Computed values

According to DFT-PBEsol, Ti2CS (#194) (+2% biaxial strain in the (0001) plane, other dimensions held) has a ρ_ab (phonon-limited, 300 K) of 16.61 μΩ-cm, a phonon-induced electrical resistivity in the c direction at 300 K of 22.12 μΩ-cm, a λ_ep of 0.117 and an electronic MFP λ_e (T = 300 K) of 18.00 nm. As measured, unstrained Ti2CS (MAX phase, P63/mmc) has a resistivity of 52 μΩ cm (300 K, residual resistivity ratio 2.3).

At the DFT-r2SCAN level, hexagonal close-packed K shows a ρ_ab (phonon-limited, 300 K) of 3.230 μΩ-cm, a phonon-induced electrical resistivity in the c direction at 300 K of 3.298 μΩ-cm and an electronic MFP λ_e (T = 300 K) of 70.77 nm. Experimentally, K (Im-3m) has a resistivity of 6.8 μΩ cm (293 K) and a resistivity of 6.29 μΩ cm (273 K, electrical conductivity).

According to DFT-PBEsol, PtAg2 (#164) (on the lattice of PtCu2) has a ρ_ab (phonon-limited, 300 K) of 1.385 μΩ-cm, a phonon-induced electrical resistivity in the c direction at 300 K of 1.278 μΩ-cm, a λ_ep of 0.098 and an electronic MFP λ_e (T = 300 K) of 70.64 nm.

According to DFT-PBEsol, Hf2Ge (#140) (+0.75% biaxial strain in the (001) plane) has a ρ_ab (phonon-limited, 300 K) of 37.84 μΩ-cm, a phonon-induced electrical resistivity in the c direction at 300 K of 13.97 μΩ-cm, a λ_ep of 0.287 and an electronic MFP λ_e (T = 300 K) of 8.799 nm. In experiments on unstrained Hf2Ge (I4/mcm), the resistivity is 40 μΩ cm (polycrystal, 293 K, four-probe).

According to DFT-PBEsol, Y2C (R-3m) (-3% biaxial strain in the (0001) plane, other dimensions held) has a ρ_ab (phonon-limited, 300 K) of 32.65 μΩ-cm, a phonon-induced electrical resistivity in the c direction at 300 K of 73.08 μΩ-cm, a λ_ep of 0.298 and an electronic MFP λ_e (T = 300 K) of 4.795 nm. Measurements on unstrained Y2C (R-3m) find a resistivity of 217 μΩ cm (polycrystal, 300 K).

According to DFT-r2SCAN, TiTaN2 (#187) (on the lattice of HfTaN2) (remark: doubtful: the k-mesh, or the interpolation on it, may be too coarse) has a ρ_ab (phonon-limited, 300 K) of 117.4 μΩ-cm, a phonon-induced electrical resistivity in the c direction at 300 K of 46.74 μΩ-cm, a λ_ep of 1.146 and an electronic MFP λ_e (T = 300 K) of 2.153 nm.

According to DFT-PBEsol, LaRh2B2C (#139) (on the lattice of LaNi2B2C) has a ρ_ab (phonon-limited, 300 K) of 11.12 μΩ-cm, a phonon-induced electrical resistivity in the c direction at 300 K of 13.88 μΩ-cm, a λ_ep of 0.279 and an electronic MFP λ_e (T = 300 K) of 11.38 nm.

According to DFT-PBEsol, NbZr3N4 (#187) has a ρ_ab (phonon-limited, 300 K) of 73.12 μΩ-cm, a phonon-induced electrical resistivity in the c direction at 300 K of 13.52 μΩ-cm, a λ_ep of 0.484 and an electronic MFP λ_e (T = 300 K) of 5.135 nm.

At the DFT-PBEsol level, yuanjiangite (AuSn) shows a ρ_ab (phonon-limited, 300 K) of 9.949 μΩ-cm, a phonon-induced electrical resistivity in the c direction at 300 K of 13.95 μΩ-cm, a λ_ep of 0.491 and an electronic MFP λ_e (T = 300 K) of 10.44 nm. Measurements on it find a resistivity of 10 μΩ cm (nickel arsenide structure, 298 K, approximate) and a resistivity of 11.1 μΩ cm (298 K).

According to DFT-r2SCAN, bcc Ta (-0.5% biaxial strain in the (001) plane) has a ρ_ab (phonon-limited, 300 K) of 14.02 μΩ-cm, a phonon-induced electrical resistivity in the c direction at 300 K of 14.27 μΩ-cm, a λ_ep of 1.016 and an electronic MFP λ_e (T = 300 K) of 3.404 nm. Experimentally, unstrained Ta (Im-3m) has an electron–phonon coupling constant of 0.65 (by McMillan's formula, from Tc and Debye temperature, mu* = 0.13). Experimentally, unstrained Ta (bcc, Im-3m) has a resistivity of 12.5 μΩ cm (298 K) and a resistivity of 12.5 μΩ cm (293 K).

At the DFT-PBEsol level, B2 CoAl (+2% uniaxial strain along [001], other dimensions held) shows a ρ_ab (phonon-limited, 300 K) of 4.467 μΩ-cm, a phonon-induced electrical resistivity in the c direction at 300 K of 4.208 μΩ-cm, a λ_ep of 0.071 and an electronic MFP λ_e (T = 300 K) of 56.79 nm. Measurements on unstrained CoAl (Pm-3m) find a resistivity of 16.6 μΩ cm.

According to DFT-PBEsol, fcc Ir (Fm-3m) (+3% biaxial strain in the (001) plane, other dimensions held) has a ρ_ab (phonon-limited, 300 K) of 6.131 μΩ-cm, a phonon-induced electrical resistivity in the c direction at 300 K of 6.378 μΩ-cm, a λ_ep of 0.498 and an electronic MFP λ_e (T = 300 K) of 6.605 nm. Experiment gives unstrained Ir (Fm-3m) a resistivity of 4.7 μΩ cm (polycrystal, 273 K, handbook value), a resistivity of 4.71 μΩ cm (wrought metal) and an electron–phonon coupling constant of 0.34 (by McMillan's formula, from Tc and Debye temperature with mu* = 0.13).

According to DFT-r2SCAN, face-centered cubic Al (-0.8% biaxial strain in the (111) plane) has a ρ_ab (phonon-limited, 300 K) of 2.046 μΩ-cm, a phonon-induced electrical resistivity in the c direction at 300 K of 1.981 μΩ-cm, a λ_ep of 0.357 and an electronic MFP λ_e (T = 300 K) of 28.72 nm. Measurements on unstrained Al (Fm-3m) find a resistivity of 2.65 μΩ cm (bulk metal), a resistivity of 2.6 μΩ cm (293 K) and an electron–phonon coupling constant of 0.38 (by McMillan's formula, inverted McMillan formula from Tc and the Debye temperature).

According to DFT-PBEsol, NiAs-type IrSn (+0.8% biaxial strain in the (0001) plane) has a ρ_ab (phonon-limited, 300 K) of 7.868 μΩ-cm, a phonon-induced electrical resistivity in the c direction at 300 K of 16.81 μΩ-cm, a λ_ep of 0.317 and an electronic MFP λ_e (T = 300 K) of 12.11 nm.

According to DFT-PBEsol, hexagonal MoP has a ρ_ab (phonon-limited, 300 K) of 11.49 μΩ-cm, a phonon-induced electrical resistivity in the c direction at 300 K of 8.297 μΩ-cm, a λ_ep of 0.266, an electronic MFP λ_e (T = 300 K) of 11.23 nm and a softest optical mode frequency at q = 0 (negative if unstable) of 409.9 cm⁻¹.

At the DFT-PBEsol level, Ti2AlN (#194) (-3% biaxial strain in the (0001) plane) shows a ρ_ab (phonon-limited, 300 K) of 14.68 μΩ-cm, a phonon-induced electrical resistivity in the c direction at 300 K of 21.45 μΩ-cm, a λ_ep of 0.248 and an electronic MFP λ_e (T = 300 K) of 9.137 nm. Measurements on unstrained Ti2AlN (211 MAX phase, P63/mmc) find a resistivity of 34.3 μΩ cm (300 K, sample b, residual resistivity ratio 2.8). Measurements on unstrained Ti2AlN (P63/mmc) find a resistivity of 25 μΩ cm (ceramic).

According to DFT-PBEsol, AgAl4 (I4/m) (on the lattice of CuAl4) has a ρ_ab (phonon-limited, 300 K) of 5.120 μΩ-cm, a phonon-induced electrical resistivity in the c direction at 300 K of 4.279 μΩ-cm, a λ_ep of 0.395 and an electronic MFP λ_e (T = 300 K) of 15.85 nm.

According to DFT-PBEsol, LuAu2 (#139) has a ρ_ab (phonon-limited, 300 K) of 8.403 μΩ-cm, a phonon-induced electrical resistivity in the c direction at 300 K of 7.226 μΩ-cm, a λ_ep of 0.173 and an electronic MFP λ_e (T = 300 K) of 20.33 nm.

According to DFT-PBEsol, ZrGa3 (#139) (on the lattice of TiGa3) has a ρ_ab (phonon-limited, 300 K) of 9.737 μΩ-cm, a phonon-induced electrical resistivity in the c direction at 300 K of 9.974 μΩ-cm, a λ_ep of 0.231 and an electronic MFP λ_e (T = 300 K) of 15.57 nm.

At the DFT-PBEsol level, Li3In2 (#166) shows a ρ_ab (phonon-limited, 300 K) of 10.09 μΩ-cm, a phonon-induced electrical resistivity in the c direction at 300 K of 15.67 μΩ-cm, a λ_ep of 0.314 and an electronic MFP λ_e (T = 300 K) of 14.89 nm.

At the DFT-PBEsol level, ZrTiN2 (#123) (1 + 1 superlattice) (remark: doubtful) shows a ρ_ab (phonon-limited, 300 K) of 21.27 μΩ-cm and a λ_ep of 0.883.

According to DFT-r2SCAN, TiTaN (#156) has a ρ_ab (phonon-limited, 300 K) of 23.63 μΩ-cm, a phonon-induced electrical resistivity in the c direction at 300 K of 15.07 μΩ-cm, a λ_ep of 0.217 and an electronic MFP λ_e (T = 300 K) of 12.31 nm.

At the DFT-r2SCAN level, D022 TaAl3 (#139) (at 3 GPa) (remark: doubtful) shows a ρ_ab (phonon-limited, 300 K) of 20.66 μΩ-cm, a phonon-induced electrical resistivity in the c direction at 300 K of 21.94 μΩ-cm, a λ_ep of 0.100 and an electronic MFP λ_e (T = 300 K) of 37.23 nm. Experimentally, TaAl3 (I4/mmm) at ambient pressure has a resistivity of 141.9 μΩ cm.

According to DFT-r2SCAN, TaNbN (P4/nmm) has a ρ_ab (phonon-limited, 300 K) of 17.35 μΩ-cm, a phonon-induced electrical resistivity in the c direction at 300 K of 89.38 μΩ-cm, a λ_ep of 0.591 and an electronic MFP λ_e (T = 300 K) of 4.551 nm.